Simulation summary

Formula  Symmetry  experiment  Functional  Mean atomic volume [Å^3/atom]
NbLaBaO$_{5}$  P1, No. 1  -  r2SCAN  15.3
LiMgH3  C2/m  -  r2SCAN  10.2
ZnAuRhLa  Pmma, No. 51  -  r2SCAN+rVV10  19.7
Ca$_{3}$Sr$_{2}$O$_{5}$  P2$_{1}$/m, No. 11  -  r2SCAN  15.1
V$_{2}$Y$_{2}$Ge$_{2}$C  I4/mmm, No. 139  -  PBEsol  16.8
Mn$_{2}$GeSe$_{5}$  P$\bar{3}$m1, No. 164  -  r2SCAN+rVV10  23.4
Zn2ZrTiTe6  Pm  -  r2SCAN+rVV10  28.6
GaSi$_{3}$  Pmna, No. 53  -  r2SCAN  20.1
LaGeP2  P1  -  r2SCAN+rVV10  22.8
bismuth sesquioxide (Bi$_{2}$O$_{3}$)  I2$_{1}$3, No. 199  Bi2O3 (P-421c): volume 16.91 Å³/atom (diffraction)  r2SCAN  23.2
OsMo$_{6}$W$_{2}$C$_{9}$  P$\bar{6}$2m, No. 189  -  r2SCAN  10.3
SnZr$_{2}$S$_{6}$  P3m1, No. 156  -  r2SCAN+rVV10  23.0